[DFT (r2SCAN)] Hg2Mg4SeTe5 in P3m1, No. 156 (remark: without LO-TO splitting): highest Γ-point phonon frequency = 300 1/cm
[revTPSS] Y3Sb2Se in C2/m, No. 12: density of states within about 0.4 eV of the Fermi energy = 0.316 states/eV per atom
[DFT-PBEsol] CsTlHfF6 in P312, No. 149: volume = 23.7 A^3/atom
[DFT-PBEsol] InGaAl2N3As in Cm: heat of formation = -0.52 eV/atom
[DFT (LDA)] gallium nitride (GaN) in P63/mmc, No. 194: computed direct gap Eg,dir = 1.764 eV; vs lab value: GaN (wurtzite, P63mc): band gap = 3.42 eV
[DSH] MgCdHgZnTe4 in Pm, No. 6: computed Eg = 1.86 eV
[DFT (r2SCAN)] Mg2LaZn2 in Fmmm: volume = 23.0 A^3/atom
[DFT-PBEsol] Na2HfCl2Br4 in C2/m, on the lattice of In2HfCl2Br4: computed direct gap Eg,dir = 3.161 eV
[HISS] chalcopyrite AgInS2 in I-42d, +1% uniaxial strain along [100] (remark: without LO-TO splitting): highest Γ-point phonon frequency = 348 1/cm
[DFT (r2SCAN)] Cs2Sb2SSe3 in P1: electron effective mass m* = 0.66 mₑ
[HSEsol] Mg2IrPtCu4 in I4/mmm, No. 139: computed Eg = 0.00 eV
[hybrid DFT (HSE06)] BaAgZn2 in R3m, No. 160: heat of formation = -0.20 eV/atom
[r²SCAN+D3(BJ)] Hf3Te2 in I4/mmm, No. 139, +3% strain applied along the [100] axis: c lattice constant = 18.11 Å, ρ = 10.54 g/cm³, avg. NN distance rNN = 2.945 Å, minimum distance from Hf to its nearest neighbors = 2.931 Å, maximum first-shell bond length around hafnium = 3.793 Å, mean ε_trans = -0.995 %; vs lab value: unstrained Hf3Te2 (I4/mmm): a = 3.684, c = 17.901 Å (cell quoted from ICSD entry 75936)
[r²SCAN+D3(BJ)] LaFCl2 in P63/mmc, No. 194: heat of formation = -3.39 eV/atom
[PET-OMAD-S (machine-learned potential)] Y2NBi in P4/nmm, No. 129, (110) in-plane biaxial strain of +1%: E_strained − E_unstrained = 2.465 meV per atom, mean biaxial stress (tension positive) = 1.691 GPa
[MACE-MPA-0 (machine-learned potential)] InScY4Sb6 in Cm, No. 8: G_VRH = 11.94 GPa, polycrystalline Young's modulus (Hill) = 32.91 GPa, Poisson's ratio νH in the Hill approximation = 0.379, speed of sound (longitudinal, polycrystalline) = 3.558 km/s, vt (polycrystal) = 1.572 km/s, Debye temperature ΘD from the average sound velocity = 160.4 K
[revTPSS] Ti2TaNb3 in Cmmm, No. 65 (remark: doubtful: it includes the strain energy of another functional's geometry): heat of formation = 0.05 eV/atom
[PET-MAD-S 1.6 (machine-learned potential)] CsIn2ClBr2 in I4/mmm, No. 139: lowest zone-centre optic mode frequency (negative when imaginary) = -44.55 1/cm
[CHGNet 0.3.0 (machine-learned potential)] RbO2Cl in Cmcm, No. 63, +5.4% [001]/[100] shear strain: E_strained − E_unstrained = 1.405 meV per atom, σ_shear = 0.345 GPa
[DFT-PBEsol] Ba2TiPdO6 in Fm-3m, No. 225 (remark: doubtful): static dielectric constant = 68.3
[revPBE0] ZrNH in F-43m, No. 216: computed direct gap Eg,dir = 3.645 eV
[DFT-PBEsol] alpha-calcium fluoride: volume = 13.3 A^3/atom; vs lab value: volume = 13.58 Å³/atom (diffraction)
[RPA@r²SCAN] Na4BrCl3 in Pm-3m, No. 221: heat of formation = -2.09 eV/atom
[hybrid DFT (HSE06)] InGa3As4 in I-42m, at 3 GPa: lattice parameter along the a axis = 5.714 Å, c lattice constant = 11.41 Å, ρ = 5.562 g/cm³, avg. NN distance rNN = 2.450 Å, minimum distance from As to its nearest neighbors = 2.425 Å, maximum first-shell bond length around arsenic = 2.586 Å
[WC] YLu3B4 in Cm, No. 8 (remark: doubtful: it includes the strain energy of another functional's geometry): heat of formation = -0.43 eV/atom
[hybrid DFT (HSE06)] Zn2SnGeN4 in Pc, No. 7: mean bond length at the Ge site for 4-fold coordination = 1.863 Å, mean bond length at the Sn site for 4-fold coordination = 2.052 Å
[DFT (r2SCAN)] Ba4P2ClBr in P2/m: volume = 36.7 A^3/atom
[hybrid DFT (HSE06)] Sr2Sc2O5 in C2/m: computed direct gap Eg,dir = 5.295 eV
[DFT-PBEsol] HfV4W in F-43m, No. 216, using the TiV4W cell parameters: lowest zone-centre optic mode frequency (negative when imaginary) = 159.8 1/cm
[HSE06+D3(BJ)] Al2Se5 in C2/m, No. 12, -3% strain applied along the [010] axis: lowest zone-centre optic mode frequency (negative when imaginary) = -74.46 1/cm
[r²SCAN+D3(BJ)] HfVInC in P-3m1, No. 164: density of states within about 0.2 eV of the Fermi energy = 0.532 states/eV per atom
[HSEsol] SbNO in I212121, No. 24: computed direct gap Eg,dir = 2.882 eV